Calculated properties

hybrid DFT (HSE06) gives zinc-blende GaN [F-43m] a theoretical smallest direct gap of 2.786 eV. In experiments on it, the band gap is 3.23 eV (cubic, 300 K).
PBEsol+SOC predicts that a sheet of Sn3S2Se4 (-0.8% biaxial strain in its plane) (remark: doubtful) has an electron affinity of 5.1 eV.
DFT (r2SCAN) predicts that MgZnAl4O8 [Cm] (-1.5% biaxial strain in the (001) plane) has a longest distance from Al to its first shell of neighbours of 2.038 Å and a strain normal to the (001) plane of 1.604 %.
PBE+D3(BJ) predicts that MoSTe [R3m] has a theoretical band gap of 0.0 eV.
MACE-MPA-0 (machine-learned potential) gives BaSr2Ta3O9 [Cmmm] a volume of 14 Å³ per atom.
HSE06@PBE predicts that CLYC (CLYC) (-0.5% (110) biaxial strain) has a theoretical smallest direct gap of 6.540 eV. Experiment gives unstrained Cs2LiYCl6 (Fm-3m) a band gap of 7.5 eV (estimate from optical spectroscopy).
GFN1-xTB (tight binding) gives Sn5SiGe6 [P31m] (under +3% shear between [1-100] and [11-20]) an energy relative to the unstrained cell of 2.028 meV/atom and a shear stress of 0.768 GPa.
DFT (r2SCAN) gives cubic silver oxide (remark: doubtful: the gap is so narrow that the bands may be inverted) an electron effective mass of 0.52 electron masses. Experimentally, it has an electron mass of 0.7 m_e.
DFT (r2SCAN) predicts that SbAl2P3 [P3m1] has a volume of 24 Å³ per atom.
rigid-ion Morse (force field) gives cubic BaTiO3 [Pm-3m] (+1.5% uniaxial strain along [001]) an energy relative to the unstrained cell of 1.136 meV/atom and a uniaxial stress, positive in tension of 1.869 GPa.
CHGNet 0.3.0 (machine-learned potential) gives CaNi4O8 [R-3m] (-3.6% biaxial strain in the (0001) plane, other dimensions held) an energy relative to the unstrained cell of 14.85 meV/atom and a mean in-plane stress, positive in tension of -4.998 GPa.
DFT-LDA predicts that ReSTe [R3m] (under an applied pressure of 2 GPa) has a density of states within about 0.2 eV of the Fermi level of 0.706 states/eV per atom and a mean Fermi velocity of 3.442 10⁵ m/s.
DFT (PBEsol) predicts that GaAl3O6 [R-3] (ordered R-3 structure with 12% unlike-atom pairs) has a density of 4.626 g/cm³, a mean distance to the nearest neighbour of 1.869 Å, a lattice constant a of 4.830 Å and a lattice constant c of 26.29 Å.
PET-OMAD-S (machine-learned potential) predicts that TiSiO4 (titanium orthosilicate) [P21/c] has a volume of 9 Å³ per atom.
MS2 gives an isolated sheet of Mo3WS4Se4 (remark: doubtful: it includes the strain energy of another functional's geometry) a formation energy of -0.8 eV per atom.
PET-MAD-S 1.6 (machine-learned potential) gives Y2In3BN6 [Cm] a volume of 15 Å³ per atom.